Calculated properties

compound; symmetry; case; functional; result; experimental value
zinc cobaltite (ZnCo2O4); P4_122, no. 91; -; HSE06; calculated minimum vertical gap between the valence and conduction bands 2.44 eV; ZnCo2O4 (Fd-3m): band gap 1.3 eV (film, x-ray photoemission and absorption with optical spectroscopy)
C3N2NbTi4; C2/m, no. 12; (101)-oriented surface; r2SCAN; surface energy 1.64 J/m2; -
NbO8Ti2W; P2/m, no. 10; -; r2SCAN+U; mean atomic volume 11.0 Å³/atom; -
Au2O10Pd7; I4_1, no. 80; (101)-oriented surface; r2SCAN; surface energy 1.24 J/m2; -
Ge4Ir; P3_121, no. 152; -; r2SCAN; bulk modulus B 123 GPa; -
Tl2GeTe3; Pnma; -; r2SCAN; E_form -0.26 eV per atom; -
Be2ClF7; Ama2, no. 40; -; HSE06; calculated minimum vertical gap between the valence and conduction bands 5.71 eV; -
ErS2ScSe; Pnma, no. 62; -; r2SCAN; mean atomic volume 22.2 Å³/atom; -
F8SSi; R3m, no. 160; -; r2SCAN+rVV10; mean atomic volume 14.3 Å³/atom; -
NdCr19O48; P1; -; r2SCAN+U; "crystal density 3.19 g/cm^3; signed distance to the hull of all other phases (positive above) 18 meV/atom"; -
CsCl-type CoHf; -; -; r2SCAN+rVV10; "second-highest principal plasma energy divided by the highest 1; flat-surface solar absorptance 51 %; luminous transmittance in daylight (10 nm film) 29 %"; -
CoNiO2; R-3m, no. 166; -; r2SCAN+U; total magnetic moment per atom 0.25 μB/atom; -
β-nickel niobate; -; -; derived from displacements and Berry phases for the dielectric response (r2SCAN+U); mean polar phonon frequency 230 cm-1; -
zinc-blende cadmium selenide; -; -; HSE06; total magnetic moment per atom 0.00 μB/atom; -
Sb4SiSnZn2; I-4, no. 82; (211)-oriented surface; r2SCAN; surface energy 0.61 J/m2; -
CaSe2Th; R-3m, no. 166; -; r2SCAN; total magnetic moment per atom 0.00 μB/atom; -